Crystal; Space group; System; Method; Remark; Result; experiment
InGa2AlO6; R3; +2.25% shear strain between [0001] and [11-20]; HSE06@PBE; -; calculated lowest direct bandgap 4.555 eV; -
ordered WSe1.75Te0.25; P3m1, trigonal; -; PBE+D3(BJ); -; volume 20.4 A^3/atom; -
Cd3O4Sr; Pm-3m, cubic; -; PBE; -; "ρ 6.986 g/cm3; mean nearest-neighbour distance 2.440 Å; a-axis lattice constant 4.880 Å; average nearest-neighbor distance at the 6-coordinate Cd site 2.440 Å"; -
Re4Co3B4; P4/mbm; -; PBE; -; magnetic moment 0.03 μB/atom; -
SZn; P63mc, hexagonal; started as P63mc (form 1); r2SCAN; -; "a-axis lattice constant 3.810 Å; lattice parameter c 49.78 Å; ρ 4.138 g/cm3; mean nearest-neighbour distance 2.333 Å; minimum nearest-neighbour distance for Zn 2.332 Å"; "a = 3.82, c = 50.08 Å (16-layer polytype, diffraction); SZn (phase not stated): density = 4100 kg/m³ (Ag-activated scintillator)"
ordered Ta0.5Nb0.5; Cmmm, orthorhombic; on the lattice of TaMo; SevenNet-l3i5 (machine-learned potential); -; "Hill shear modulus 30.57 GPa; isotropic Young's modulus in the Voigt–Reuss–Hill (VRH) scheme 87.89 GPa; Poisson's ratio from the Hill-averaged bulk and shear moduli 0.437; polycrystalline P-wave velocity 4.529 km s⁻¹; transverse sound velocity vt of the polycrystalline aggregate 1.512 km s⁻¹; θD^el 199.2 K"; unstrained Ta0.5Nb0.5 (alloy, Im-3m): Debye temperature = 260 K (calorimetric, low-temperature specific heat)
AuNi; P4/nmm, tetragonal; -; PBEsol; -; volume 13.7 A^3/atom; -
BN; -; nanosheet, +1.5% biaxial strain in its plane; HSEsol; -; ionisation energy 6.75 eV; -
Ga3NAs2; P3m1; -; PET-MAD-S 1.6 (machine-learned potential); -; volume 18.8 A^3/atom; -
alpha-NiS; P63/mmc; +2.4% biaxial strain in the (11-20) plane; PBEsol; -; "electronic density of states near the Fermi level (within about 0.2 eV) 0.604 states/eV per atom; strain energy 6.413 meV atom⁻¹; direction-averaged in-plane stress σip (positive for tension) 3.484 GPa"; -
AgGaSSe; P-6m2, hexagonal; -; r2SCAN+D4; -; electronic density of states near the Fermi level (within about 0.2 eV) 0.383 states/eV per atom; -
NbP; P63/mmc; started as NiAs type; PW91; doubtful; average band velocity magnitude at EF 2.916 10⁵ m/s; -
mu-Nb6Fe7; R-3m; +2% biaxial strain in the (0001) plane; SevenNet-l3i5 (machine-learned potential); -; volume 14.5 A^3/atom; -
AuInSn; Amm2; -; PBEsol; -; volume 23.9 A^3/atom; -
KNaPt4S3Se3; Cm, monoclinic; -; PBE; -; calculated energy band gap 0.98 eV; -
Al4PAs2Sb; Cm; -; PBE; without LO-TO splitting; highest phonon wavenumber at q = 0 (without LO–TO splitting) 402 cm-1; -
NbCo2Pt; P4/mmm; -2% uniaxial strain along [110]; PET-OMat-S (machine-learned potential); -; volume 13.3 A^3/atom; -
ordered PbSi1.5Ge2.5; R3m, rhombohedral; -; PET-MAD-S 1.6 (machine-learned potential); -; lowest optical phonon frequency at Γ (imaginary shown as negative) 22.77 cm-1; -
Ta6AlSiC4; P-6m2; -; PBE; -; electronic density of states near the Fermi level (within about 0.4 eV) 0.334 states/eV per atom; -
CLYC (Cl6Cs2LiY); -; +1% uniaxial strain along [110]; PBEsol; -; calculated energy band gap 4.83 eV; unstrained Cl6Cs2LiY (Fm-3m): band gap = 7.5 eV (estimate from optical spectroscopy)
In3AlN4; Pm; -2% uniaxial strain along [100]; PET-OMAD-S (machine-learned potential); -; volume 14.0 A^3/atom; -
tetragonal PbTiO3; P4mm; -; PBEsol; -; "Hill shear modulus 45.68 GPa; isotropic Young's modulus in the Voigt–Reuss–Hill (VRH) scheme 115.2 GPa; elastic modulus C11 247.8 GPa; elastic modulus C12 104.2 GPa; elastic modulus C13 75.70 GPa"; Young's modulus = 81 GPa (298 K), C11 = 237 GPa (tetragonal), C12 = 90 GPa (tetragonal), C13 = 99 GPa (single crystal, Brillouin scattering)
Cd4HgTe6Zn; Cm, monoclinic; at 4 GPa; LDA; -; volume 30.2 A^3/atom; -
ZnSnO2; Pm; at 4 GPa; r2SCAN; -; volume 14.0 A^3/atom; -
Ta2NbCo9; P4/mmm; -; PBE; -; volume 12.0 A^3/atom; -
GaLiS2; P-4m2, tetragonal; -; PBEsol; -; volume 19.8 A^3/atom; GaLiS2 (Pna21): volume = 20.01 Å³/atom (diffraction)
moissanite-6H (CSi); -; started as P63mc; r2SCAN; -; total-energy difference E − E_R3m -0.84 meV atom⁻¹; -
Au5Ni3Sn8; P-3m1, trigonal; -; PBEsol; -; calculated energy band gap 0.00 eV; -
Bi2PbSn; P3m1, trigonal; +1.5% biaxial strain in the (0001) plane, other dimensions held; LDA; -; electronic density of states near the Fermi level (within about 0.2 eV) 0.289 states/eV per atom; -
Bi2Sb2Se3Te3; R3m, rhombohedral; -1% biaxial strain in the (0001) plane; PBE+D4; -; calculated lowest direct bandgap 0.224 eV; -
Al2GaInO6; R3, rhombohedral; +3% biaxial strain in the (0001) plane; HSE06; -; calculated energy band gap 4.06 eV; -
Co5IrMoTa; Amm2, orthorhombic; -; r2SCAN; doubtful; "electronic density of states near the Fermi level (within about 0.2 eV) 0.546 states/eV per atom; near-EF spin polarization -15.35 %; maximum atom-resolved spin moment 1.137 μ_B"; -